First-principles data

Ge3Rb2Te5 (space group C2/m) | DFT (PBEsol) (remark: without LO-TO splitting) | maximum zone-center phonon frequency (no LO-TO splitting) 199 cm^-1
N2Ni3 (space group R-3c) | DFT (PBEsol) (remark: without LO-TO splitting) | maximum zone-center phonon frequency (no LO-TO splitting) 511 cm^-1
Ac2HfN2Se2 (space group I4/mmm) | SevenNet-0 (machine-learned potential) (remark: without LO-TO splitting) | maximum zone-center phonon frequency (no LO-TO splitting) 440 cm^-1
SiTa6W (space group Pm-3) | hybrid DFT (HSE06) (remark: without LO-TO splitting) | maximum zone-center phonon frequency (no LO-TO splitting) 243 cm^-1
CSe2 (space group P4_2/mnm) | rVV10 (remark: without LO-TO splitting) | maximum zone-center phonon frequency (no LO-TO splitting) 1237 cm^-1
CrFe3Se4 (space group P-43m) | MACE-MPA-0 (machine-learned potential) (remark: without LO-TO splitting) | maximum zone-center phonon frequency (no LO-TO splitting) 217 cm^-1
CaO4Ru (space group I4_1/amd) | MACE-MPA-0 (machine-learned potential) (remark: without LO-TO splitting) | maximum zone-center phonon frequency (no LO-TO splitting) 822 cm^-1
Al5Co4Ir (space group P4/mmm) | MACE-MPA-0 (machine-learned potential) (remark: without LO-TO splitting) | maximum zone-center phonon frequency (no LO-TO splitting) 377 cm^-1
Ag2Sb4Sr3Zn2 (space group P-3m1) | PET-OMAD-S (machine-learned potential) (remark: without LO-TO splitting) | maximum zone-center phonon frequency (no LO-TO splitting) 178 cm^-1
Fe3MnSi4 (space group R3) | PET-OMat-S (machine-learned potential) (remark: without LO-TO splitting) | maximum zone-center phonon frequency (no LO-TO splitting) 473 cm^-1
MgPbHg6Se8 (space group Pm) | PET-OMat-S (machine-learned potential) (remark: without LO-TO splitting) | maximum zone-center phonon frequency (no LO-TO splitting) 243 cm^-1
Cu3IrY2 (space group R-3m) | PET-OMat-S (machine-learned potential) (remark: without LO-TO splitting) | maximum zone-center phonon frequency (no LO-TO splitting) 237 cm^-1
Cu2Ir2Pt3 (space group R3m) | PET-OMat-S (machine-learned potential) (remark: without LO-TO splitting) | maximum zone-center phonon frequency (no LO-TO splitting) 244 cm^-1
GaIn2La3 (space group P-3m1) | hybrid DFT (HSE06) (remark: without LO-TO splitting) | maximum zone-center phonon frequency (no LO-TO splitting) 147 cm^-1
TiCrIr6 (space group P-6m2) | DFT (PBEsol) (remark: without LO-TO splitting) | maximum zone-center phonon frequency (no LO-TO splitting) 275 cm^-1
Pt5Sn2 (space group P4/mmm) | DFT (PBEsol) (remark: without LO-TO splitting) | maximum zone-center phonon frequency (no LO-TO splitting) 209 cm^-1
AsGa3N5Sb3 (space group P3m1) | SevenNet-0 (machine-learned potential) (remark: without LO-TO splitting) | maximum zone-center phonon frequency (no LO-TO splitting) 538 cm^-1
Be3MgSeTe3 (space group Amm2) | MACE-MPA-0 (machine-learned potential) (remark: without LO-TO splitting) | maximum zone-center phonon frequency (no LO-TO splitting) 501 cm^-1
C10H4F3NO2S (space group P2_1/c), external pressure of 4 GPa | HSE06+D3(BJ) (remark: without LO-TO splitting) | maximum zone-center phonon frequency (no LO-TO splitting) 3346 cm^-1
AuI4Li3 (space group Amm2) | PET-OMat-S (machine-learned potential) (remark: without LO-TO splitting) | maximum zone-center phonon frequency (no LO-TO splitting) 309 cm^-1
CdO4U (space group R-3m), biaxially strained by +3% in the (0001) plane | DFT (PBEsol) (remark: without LO-TO splitting) | maximum zone-center phonon frequency (no LO-TO splitting) 659 cm^-1
CaGaGePd (space group R3m) | PET-MAD-S 1.6 (machine-learned potential) (remark: without LO-TO splitting) | maximum zone-center phonon frequency (no LO-TO splitting) 230 cm^-1
FeS2 (space group Pnnm), constrained to the FeSe2 lattice | MACE-MPA-0 (machine-learned potential) (remark: without LO-TO splitting) | maximum zone-center phonon frequency (no LO-TO splitting) 249 cm^-1 [measured: unstrained FeS2 (pyrite, cubic, Pa-3): highest zone-centre phonon 430 cm⁻¹ (single crystal, 300 K, micro-Raman)]
CoCu2Ni (space group P-6m2) | EAM (force field) (remark: without LO-TO splitting) | maximum zone-center phonon frequency (no LO-TO splitting) 289 cm^-1